{"formula": "Ba4SiGeS4Se4", "sg": "Pm", "xc": "PET-OMat-S (machine-learned potential)", "formation energy [eV/atom]": -1.5}
{"formula": "Ba4SiGeO8", "sg": "Pmn21", "case": "at 4 GPa", "xc": "HSE", "longest Ge–neighbour distance in the first coordination sphere [Å]": 1.759, "change in cell volume [%]": -4.964}
{"formula": "Zr4BN3", "sg": "Pm-3m", "xc": "LAK", "calculated band gap [eV]": 0.0}
{"formula": "Au5PdNb2Mg4", "sg": "No. 139", "xc": "r²SCAN", "calculated band gap [eV]": 0.0}
{"formula": "Mg4PbSiO8", "sg": "P3m1", "xc": "LDA", "atomic volume [Å³/atom]": 11}
{"formula": "Rh3NaB", "sg": "No. 191", "case": "constrained to the NaPt3B lattice", "xc": "r2SCAN+SOC", "density of electronic states g(E) within roughly 0.2 eV on either side of the Fermi level [states/eV per atom]": 1.002}
{"formula": "In4TiSc3", "sg": "No. 139", "xc": "optB88-vdW", "magnetization M [μB/atom]": 0.2}
{"formula": "In2IClBr4", "sg": "No. 1", "xc": "HSE06+D3(BJ)", "lowest optical phonon frequency at Γ (imaginary shown as negative) [cm-1]": 49.13}
{"formula": "WRuCN", "sg": "No. 38", "xc": "HSE", "density of electronic states g(E) within roughly 0.2 eV on either side of the Fermi level [states/eV per atom]": 0.205}
{"formula": "InAgPdCo", "sg": "No. 47", "xc": "r²SCAN", "density of electronic states g(E) within roughly 0.2 eV on either side of the Fermi level [states/eV per atom]": 0.383, "mean Fermi speed [10⁵ m/s]": 6.055, "spin polarization around the Fermi energy [%]": -6.39, "largest atomic spin magnetic moment [Bohr magnetons]": 1.926}
{"formula": "PtTa4", "sg": "No. 166", "xc": "LDA", "atomic volume [Å³/atom]": 17}
{"formula": "Ag4C2SO5", "sg": "No. 6", "xc": "GGA-PBEsol", "calculated band gap [eV]": 0.5}
{"formula": "Hg2Cu4SiGeS8", "sg": "No. 6", "case": "uniaxial strain ε = +0.5% along [100]", "xc": "HSE", "calculated band gap [eV]": 1.5}
{"formula": "Mg3Zr2TiPd6", "sg": "Immm", "xc": "EAM (force field)", "transverse sound velocity vt of the polycrystalline aggregate [km/s]": 2.135, "Debye temperature from elastic constants [K]": 274.6}
{"formula": "GeGaAsSe", "sg": "No. 156", "case": "constrained to the GeGaAsS lattice", "xc": "r2SCANh", "calculated lowest direct bandgap [eV]": 1.563}
{"formula": "Si4Se7S", "sg": "No. 156", "xc": "rVV10", "electron effective mass [m₀]": 0.40}
{"formula": "CdZn3Se4", "sg": "P-4m2", "case": "-1.5% biaxial strain in the (110) plane", "xc": "DD-r2SCANH", "calculated lowest direct bandgap [eV]": 2.372, "experiment": "CdZn3Se4 (alloy, F-43m): band gap = 2.46 eV (film, 15 K, photoluminescence)"}
{"formula": "TaTiN2", "sg": "P-62m", "xc": "PET-OMAD-S (machine-learned potential)", "formation energy [eV/atom]": -1.5}
{"formula": "LaSn", "sg": "Cmcm", "xc": "GGA-PBEsol", "formation energy [eV/atom]": -0.8}
{"formula": "H4SnNCl3", "sg": "No. 146", "xc": "GGA-PBEsol", "atomic volume [Å³/atom]": 19}
{"formula": "SnNi3", "sg": "No. 194", "case": "uniaxial strain ε = -1.2% along [1-100]", "xc": "r²SCAN", "remark": "without LO-TO splitting", "top zone-centre optical mode [cm-1]": 270}
{"formula": "Nb4Ta4VHf", "sg": "No. 2", "xc": "r²SCAN", "formation energy [eV/atom]": 0.1}
{"formula": "Tl3RbS2", "sg": "P-4m2", "case": "at 0.5 GPa", "xc": "HSE", "remark": "without LO-TO splitting", "top zone-centre optical mode [cm-1]": 180}
{"formula": "Rb2I2BrCl", "sg": "No. 8", "case": "+2.25% shear, axes [001] and [010]", "xc": "MS2", "calculated band gap [eV]": 2.5}
{"formula": "chalcopyrite CdSnAs2", "sg": "I-42d", "case": "+1.6% biaxial strain in the (110) plane", "xc": "MACE-MPA-0+D3(BJ) (machine-learned potential)", "atomic volume [Å³/atom]": 29}
{"formula": "Pb2Si3Ge5", "sg": "No. 160", "xc": "GGA-PBEsol", "density of electronic states g(E) within roughly 0.2 eV on either side of the Fermi level [states/eV per atom]": 0.154}
{"formula": "Al2TaTi3N2", "sg": "No. 156", "xc": "r²SCAN", "electrical resistivity at 300 K [μΩ-cm]": 26}
{"formula": "ScZrIn", "sg": "Cmcm", "xc": "HISS", "calculated band gap [eV]": 0.0}
{"formula": "T′-CuLa2O4", "case": "biaxially strained by -1.5% in the (100) plane", "xc": "CHGNet 0.3.0 (machine-learned potential)", "remark": "without LO-TO splitting", "top zone-centre optical mode [cm-1]": 443, "experiment": "unstrained CuLa2O4 (Cmce): highest zone-centre phonon = 684 cm⁻¹ (10 K, infrared reflectance with Kramers-Kronig analysis)"}
{"formula": "Hf4AlN4", "sg": "No. 87", "case": "constrained to the ScHf4N4 lattice", "xc": "HISS", "calculated band gap [eV]": 0.0}
{"formula": "Ga4ZnCaO8", "sg": "No. 216", "xc": "PET-MAD-S 1.6 (machine-learned potential)", "polycrystalline shear modulus in the Voigt-Reuss-Hill approximation [GPa]": 53.35, "VRH Young's modulus [GPa]": 145.1, "highest zone-center phonon frequency of the computed cell [cm-1]": 752.5, "mixing enthalpy with respect to Fd-3m ZnGa2O4 and Fd-3m CaGa2O4 [meV atom⁻¹]": 16.82, "polycrystalline Poisson's ratio ν (Hill average)": 0.360, "longitudinal wave velocity of the polycrystalline aggregate [km/s]": 6.651}
{"formula": "KAgGeCl6", "sg": "F-43m", "xc": "PET-OMat-S (machine-learned potential)", "lowest optical phonon frequency at Γ (imaginary shown as negative) [cm-1]": -89.01}